| Formula | Space group | System | Functional | Remark | Result | observed |
|---|---|---|---|---|---|---|
| Sr₄AgAs | P2/m, #10 | constrained to the Ba₄AgAs lattice | HSE06+D3(BJ) | - | N(E) within ~0.2 eV of EF 0.472 states/eV per atom | - |
| CdPt | P4/mmm, #123 | - | MS-PBEl | - | calculated energy band gap 0.0 eV | - |
| La₃AuGa₂ | P4/mmm, #123 | - | GGA-PBEsol | - | ρλ product along [001] 11.50 10⁻¹⁶ Ω m²; ν_VRH 0.341; polycrystalline P-wave velocity 3.345 km/s; polycrystalline transverse sound velocity 1.644 km/s; Debye temperature from elastic constants 186.7 K | - |
| Mn2FeAl3 | P4/mmm | - | r2SCAN meta-GGA | doubtful: it relaxed to a cell whose proportions differ from the given one's by over 8% | K0 69 GPa | - |
| phosphorus | P2/m, #10 | ε_[010] = -0.5%, uniaxial | LDA (VWN) | - | N(E) within ~0.2 eV of EF 0.042 states/eV per atom | - |
| CuAu-ordered copper indium telluride | P-4m2, #115 | - | PET-OMAD-S (machine-learned potential) | - | heat of formation -0.2 eV/atom | CuInTe2 (I-42d): formation enthalpy = -107.1 kJ/mol |
| In₂SbGaAlAs₅ | Cm, #8 | ε_[001] = +4.5%, uniaxial | HSE06 hybrid DFT | - | calculated direct band gap 1.134 eV | - |
| cubic boron arsenide | - | - | AFQMC | - | volume 14 Å³ per atom | volume = 13.63 Å³/atom (diffraction) |
| Co4PtNi | P6/mmm | - | BLYP | - | net spin moment 1.3 μB per atom | - |
| Zr₃Te₂ | I4/mmm, #139 | - | rVV10 | without LO-TO splitting | top zone-centre optical mode 210 cm⁻¹ | - |
| YZrCu2Ga2 | P-6m2 | - | HSE06 hybrid DFT | - | K0 97 GPa | - |
| zircon-type scandium arsenate | - | - | HSE06+BSE | - | exciton binding energy (lowest direct state) 0.581 eV; refractive index at λ = 589 nm from the Bethe–Salpeter equation 2.039 | - |
| Ta₂Ti₂CN₃ | Pm, #6 | - | MACE-MPA-0 (machine-learned potential) | - | heat of formation -1.0 eV/atom | - |
| Hf₂ZnNi₃Al₂ | P-4m2, #115 | - | PET-OMat-S (machine-learned potential) | - | C44 51.27 GPa; ν_VRH 0.368; polycrystalline P-wave velocity 4.644 km/s; polycrystalline transverse sound velocity 2.120 km/s; Debye temperature from elastic constants 291.9 K | - |
| ordered Mg₀.₅Hg₀.₅S | Pmn2₁, #31 | - | GGA-PBEsol | - | K0 58 GPa | - |
| Co₂WSi₃ | P-4m2, #115 | - | r2SCAN meta-GGA | doubtful: the gap is so narrow that the bands may be inverted | effective mass of electrons 0.36 m_e | - |
| GaAl3As4 | Pmm2 | - | MN15 | - | volume 23 Å³ per atom | - |
| LaPtNiAl | R3m, #160 | - | r2SCAN meta-GGA | - | phonon-limited in-plane resistivity ρab at 300 K 17.52 μΩ-cm; phonon-induced electrical resistivity in the c direction at 300 K 36.84 μΩ-cm; electron-phonon coupling parameter 0.484; electron mean free path λ (300 K) 6.133 nm | - |
| BaSrTe2 | R3m | - | AK13 | - | calculated direct band gap 3.482 eV | - |
| Cd8S3SeTe4 | P3m1 | - | GGA-PBEsol | - | volume 30 Å³ per atom | - |
| BaAlSiN₃ | P2₁, #4 | - | GGA-PBEsol | - | lowest Γ-point phonon frequency excluding acoustic modes (imaginary reported as negative) 108.4 cm⁻¹; average high-frequency dielectric constant 5.656; long-wavelength refractive index n∞ averaged over polarisation directions 2.378 | - |
| LaFeGa₅ | P4/mmm, #123 | - | TM | not the ground state; doubtful | volume 18 Å³ per atom | - |
| CdZn2STe2 | C222 | - | GGA-PBEsol | - | lowest Γ-point phonon frequency excluding acoustic modes (imaginary reported as negative) 17.60 cm⁻¹ | - |
| In₂Al₅As₄Bi₃ | R3m, #160 | - | PET-MAD-S 1.6 (machine-learned potential) | - | heat of formation -0.3 eV/atom | - |